Computed values

Q: What does r²SCAN give for Fe3Si (space group Fm-3m)?
A: The volume per atom is 11.1 Å^3/atom.
Experimentally, Fe3Si (Fm-3m) has a volume of 11.24 Å³/atom (diffraction).

Task: estimate the r²SCAN result for monoclinic K3CuAg2C6 (space group C2/m, No. 12).
Answer: volume per atom 23.4 Å^3/atom

Task: estimate the GGA-PBEsol result for Ra4As3PH4 (space group R3m).
Answer: volume per atom 27.0 Å^3/atom

Task: estimate the r²SCAN result for tetragonal Sc4TiC4 (space group I4/m, No. 87).
Answer: volume per atom 13.8 Å^3/atom

Q: What does r²SCAN give for tetragonal BaZnCd3 (space group I4mm, No. 107)?
A: The crystal density is 6.723 g/cm3, the average nearest-neighbour interatomic distance is 2.943 Å, the unit-cell edge length a is 4.708 Å, the unit-cell edge length c is 12.03 Å and the average distance from the Cd site to the atoms in its nearest-neighbour shell is 2.878 Å.

Q: What does mTASK give for rhombohedral KLiSn2Br6 (space group R3, No. 146)?
A: The conduction-band effective mass is 0.96 m_e.

Q: What does HSE give for HfRh2Pt (space group P4/mmm)?
A: The volume per atom is 15.2 Å^3/atom.

Q: What does r²SCAN give for ZrNbAl4 (space group F-43m) (+1% biaxial strain in the (001) plane)?
A: The lowest zone-centre optic mode frequency (negative when imaginary) is 149.6 cm⁻¹.

Q: What does GGA-PBEsol give for orthorhombic CaGe2Te3 (space group Immm, No. 71)?
A: The E_f is -0.56 eV/atom.

Task: estimate the r²SCAN+D3(BJ)-ATM result for tetragonal Cs5CuO2Te (space group P4/mmm, No. 123) (at 0.5 GPa).
Answer: volume per atom 36.3 Å^3/atom

Task: estimate the r²SCAN result for AgAlSiTe4 (space group I-4) (remark: doubtful).
Answer: direction-averaged hole mass mh (harmonic mean) 0.342 m_e

Task: estimate the GGA-PBEsol result for CsPSSe2 (space group Immm) (+1.6% uniaxial strain along [100]) (remark: without LO-TO splitting).
Answer: maximum zone-center phonon frequency (no LO-TO splitting) 508 cm⁻¹

Q: What does optB88-vdW give for tetragonal NbGeAs (space group I4mm, No. 107)?
A: The electronic DOS in a window of about ±0.2 eV centered on the Fermi energy is 0.482 states/eV per atom and the average vF is 5.940 10⁵ m/s.

Task: estimate the GGA-PBEsol result for rhombohedral Ga3AlPAs3 (space group R3m, No. 160) (at 2 GPa).
Answer: volume per atom 21.5 Å^3/atom

Q: What does r²SCAN+D3(BJ)-ATM give for monoclinic LaNbO4 (space group P2/c, No. 13) (remark: without LO-TO splitting)?
A: The maximum zone-center phonon frequency (no LO-TO splitting) is 791 cm⁻¹.
Experiment gives LaNbO4 (monoclinic fergusonite, C2/c) a highest zone-centre phonon of 803.4 cm⁻¹ (powder, 300 K, Raman spectroscopy).

Q: What does GGA-PBEsol give for rhombohedral B4PAsSb2 (space group R3m, No. 160)?
A: The volume per atom is 15.2 Å^3/atom.

Task: estimate the HSE result for ZrCuGa2 (space group P4/nmm).
Answer: lowest zone-centre optic mode frequency (negative when imaginary) 65.45 cm⁻¹

Task: estimate the r²SCAN+D4 result for rhombohedral AuBiS2 (space group R-3m, No. 166).
Answer: conduction-band effective mass 0.26 m_e

Task: estimate the r²SCAN result for orthorhombic LaInTe2 (space group Amm2, No. 38) (remark: without LO-TO splitting).
Answer: maximum zone-center phonon frequency (no LO-TO splitting) 161 cm⁻¹

Task: estimate the GGA-PBEsol result for cubic AlNbO4 (space group F-43m, No. 216) (at 2 GPa).
Answer: static relative permittivity 3.8
Measurements on AlNbO4 (C2/m) at ambient pressure find a static permittivity of 12 (ceramic, at microwave frequency).

Task: estimate the vdW-DF2 result for tetragonal In4N2PAs (space group I-4, No. 82) ((001)-plane biaxial strain: +3%).
Answer: lowest zone-centre optic mode frequency (negative when imaginary) 68.79 cm⁻¹

Q: What does r²SCAN give for monoclinic TaNb3SbN3 (space group Cm, No. 8)?
A: The E_f is -0.67 eV/atom.

Task: estimate the LDA result for rhombohedral CaCl2 (space group R-3m, No. 166).
Answer: volume per atom 25.1 Å^3/atom
In experiments on CaCl2 (Pnnm), the volume is 28.09 Å³/atom (diffraction).

Task: estimate the r²SCAN result for orthorhombic ordered Cd0.5Zn0.5Te (space group Pmm2, No. 25) ((001)-plane biaxial strain: -1%).
Answer: lowest zone-centre optic mode frequency (negative when imaginary) 27.48 cm⁻¹

Q: What does HSE give for tetragonal AgCaAsO4 (space group I-4, No. 82)?
A: The crystal density is 3.814 g/cm3, the average nearest-neighbour interatomic distance is 1.869 Å, the unit-cell edge length a is 4.933 Å, the unit-cell edge length c is 10.26 Å and the average Ca-site bond length (4 nearest neighbors) is 2.238 Å.

Q: What does r²SCAN give for orthorhombic Co2N (space group Pnnm, No. 58) ((001)-plane biaxial strain: +1.6%)?
A: The maximum distance from Co to its first-shell neighbors is 1.884 Å and the strain perpendicular to the (001) plane is -1.524 %.

Task: estimate the GGA-PBEsol result for Ir2Co5NiGe4 (space group Fmm2).
Answer: volume per atom 12.5 Å^3/atom

Task: estimate the HISS result for trigonal HfMoSi2C4 (space group P3m1, No. 156).
Answer: electronic DOS in a window of about ±0.2 eV centered on the Fermi energy 0.241 states/eV per atom

Task: estimate the PBE0+SOC result for monoclinic Na2Ga2SeTe3 (space group C2, No. 5).
Answer: theoretical Eg (direct) 2.882 eV

Task: estimate the EAM (force field) result for orthorhombic Ti2PtPd (space group Cmmm, No. 65) (remark: without LO-TO splitting).
Answer: maximum zone-center phonon frequency (no LO-TO splitting) 283 cm⁻¹

Task: estimate the GGA-PBEsol result for hexagonal W2Ru3Al3 (space group P-6m2, No. 187) (in the unit cell of W2Ru3Ir3).
Answer: phonon contribution to the basal-plane electrical resistivity at room temperature 63.76 uOhm cm, ρph(300 K) along c 19.52 uOhm cm, λep 0.686 and electron MFP at room temperature 3.766 nm

Q: What does HSE give for Sr2AsI (space group R-3m) (+3% uniaxial strain along [1-100], other dimensions held)?
A: The average nearest-neighbour interatomic distance is 3.224 Å, the shortest I–neighbor distance in the first coordination shell is 3.593 Å and the maximum distance from I to its first-shell neighbors is 3.650 Å.